According to DFT (r2SCAN), Ba₃P₂S₈ (P3̄m1) has a lattice constant a of 6.674 Å, a lattice constant c of 8.713 Å, a density of 3.609 g/cm³, a mean distance to the nearest neighbour of 2.290 Å and a mean distance from P to its 4 nearest neighbours of 2.032 Å.
At the DFT (r2SCAN) level, Sr₄ZnIn (P4/mmm) shows a lattice constant a of 4.011 Å and a lattice constant c of 14.57 Å.
At the hybrid DFT (HSE06) level, Sr₃SSe₂ (P3̄m1) shows a lattice constant a of 4.377 Å, a lattice constant c of 10.73 Å, a density of 4.224 g/cm³, a mean distance to the nearest neighbour of 3.085 Å and a shortest distance between two atoms of 3.051 Å.
At the DFT (r2SCAN) level, gold-site cadmium in LiAuP₂ (C2/m) (1 in 12) shows a lattice constant a of 9.171 Å, a lattice constant b of 3.253 Å, a lattice constant c of 5.676 Å, a mean distance from the doped site to its 2 nearest neighbours of 2.472 Å and a change in volume per atom of -0.387 %.
According to DFT (r2SCAN), iron-site selenium (site 1 of 2) in 6H-BaFeO₃ (P6₃/mmc) (1 in 6) has a lattice constant a of 5.673 Å, a lattice constant c of 13.85 Å, a mean distance from the doped site to its 6 nearest neighbours of 1.955 Å and a change in volume per atom of 3.105 %.
At the DFT (PBEsol) level, CoAg₃Cu₄ (R3m) shows a lattice constant a of 2.679 Å and a lattice constant c of 51.69 Å.
According to DFT (r2SCAN), Ta₈Pd (I4/mmm) has a lattice constant a of 9.690 Å, a lattice constant c of 3.380 Å, a density of 16.26 g/cm³, a mean distance to the nearest neighbour of 2.833 Å and a mean distance from Ta to its 8 nearest neighbours of 2.841 Å.
According to DFT (r2SCAN), thallium-site silicon (6-fold site) in Nb₂Tl₅S₄Cl₉ (Immm) (1 in 10) has a lattice constant a of 7.443 Å, a lattice constant b of 8.984 Å, a lattice constant c of 15.76 Å, a mean distance from the doped site to its 6 nearest neighbours of 2.919 Å and a change in volume per atom of -1.356 %.
According to DFT (r2SCAN), LaRh2P2 (P4/nmm) has a lattice constant a of 4.199 Å, a lattice constant c of 9.614 Å, a density of 7.966 g/cm³, a mean distance to the nearest neighbour of 2.550 Å and a shortest distance between two atoms of 2.349 Å.
At the DFT (r2SCAN) level, nitrogen-site selenium in delta′-NbN (P6₃/mmc) (1 in 18) shows a lattice constant a of 3.004 Å, a lattice constant c of 5.663 Å, a mean distance from the doped site to its 6 nearest neighbours of 2.411 Å and a change in volume per atom of 3.836 %.
According to DFT (r2SCAN), strontium-site barium in SrPd₂Ge₂ (I4/mmm) (1 in 5) has a lattice constant a of 4.417 Å, a lattice constant c of 10.39 Å, a mean distance from the doped site to its 18 nearest neighbours of 3.474 Å and a change in volume per atom of 1.796 %.
At the DFT (r2SCAN) level, MgCu₂In₂S₅ (Cm) shows a lattice constant a of 20.48 Å, a lattice constant b of 3.954 Å, a lattice constant c of 5.508 Å, a density of 4.183 g/cm³, a mean distance to the nearest neighbour of 2.352 Å and a β of the conventional cell of 105.5 °.
According to DFT (PBEsol), oxygen-site phosphorus (site 2 of 2) in monoclinic LaNbO₄ (1 in 16) has a lattice constant a of 7.476 Å, a lattice constant b of 11.87 Å, a lattice constant c of 5.253 Å, a mean distance from the doped site to its nearest neighbour of 2.390 Å and a change in volume per atom of 4.624 %.
At the DFT (r2SCAN) level, Ti₃Ir₂NiIn₂Al (Amm2) shows a lattice constant a of 3.069 Å, a lattice constant b of 12.69 Å, a lattice constant c of 7.346 Å, a density of 9.787 g/cm³, a mean distance to the nearest neighbour of 2.560 Å and a shortest distance between two atoms of 2.357 Å.
At the DFT (r2SCAN) level, Ba₄AsSe₂ (Cmcm) shows a lattice constant a of 4.645 Å, a lattice constant b of 15.32 Å and a lattice constant c of 15.45 Å.
At the DFT (r2SCAN) level, YbAl3 (Pm-3m) shows a lattice constant a of 4.197 Å, a density of 5.704 g/cm³, a mean distance to the nearest neighbour of 2.968 Å and a shortest distance between two atoms of 2.968 Å. Experiment gives it a = 4.2 Å (AuCu3 type) and a density of 5.683 g/cm³ (X-ray density).
At the DFT (r2SCAN) level, indium-site aluminum in ZrIr₂In (I4/mmm) (1 in 8) shows a lattice constant a of 4.321 Å, a lattice constant c of 7.256 Å, a mean distance from the doped site to its 12 nearest neighbours of 2.847 Å and a change in volume per atom of -0.904 %.
At the DFT (PBEsol) level, Ti₃Nb₃Si₄ (Amm2) shows a lattice constant a of 3.444 Å, a lattice constant b of 9.405 Å and a lattice constant c of 9.363 Å.
According to DFT (r2SCAN), Ca₂RhPdSn₄ (Amm2) has a lattice constant a of 7.502 Å, a lattice constant b of 4.392 Å and a lattice constant c of 11.02 Å.
According to DFT (r2SCAN), zinc-site boron (site 2 of 2) in 4H-ZnS (1 in 16) has a lattice constant a of 3.791 Å, a lattice constant c of 12.29 Å, a mean distance from the doped site to its 4 nearest neighbours of 2.006 Å and a change in volume per atom of -2.352 %.
According to DFT (r2SCAN), indium-site aluminum (site 3 of 8) in ordered InP₀.₃₇₅As₀.₆₂₅ (P3m1) (1 in 24) has a lattice constant a of 4.242 Å, a lattice constant c of 27.89 Å, a mean distance from the doped site to its 4 nearest neighbours of 2.475 Å and a change in volume per atom of -0.946 %.
According to hybrid DFT (HSE06), ordered CaSe₀.₈Te₀.₂ (I4/m) has a lattice constant a of 9.533 Å, a lattice constant c of 6.049 Å, a density of 3.890 g/cm³, a mean distance to the nearest neighbour of 2.946 Å and a shortest distance between two atoms of 2.926 Å.
At the DFT (r2SCAN) level, ruthenium-site magnesium (site 1 of 3) in high-temperature Ru₂Ge₃ (1 in 16) shows a lattice constant a of 5.776 Å, a lattice constant c of 9.271 Å, a mean distance from the doped site to its 6 nearest neighbours of 2.603 Å and a change in volume per atom of 1.338 %.
According to DFT (r2SCAN), B-Ta2O5 (C2/c) has a lattice constant a of 12.85 Å, a lattice constant b of 4.873 Å and a lattice constant c of 5.542 Å. In experiments on it, a = 12.785, b = 4.854, c = 5.528 Å (X-ray powder diffraction, on the paper's own axes).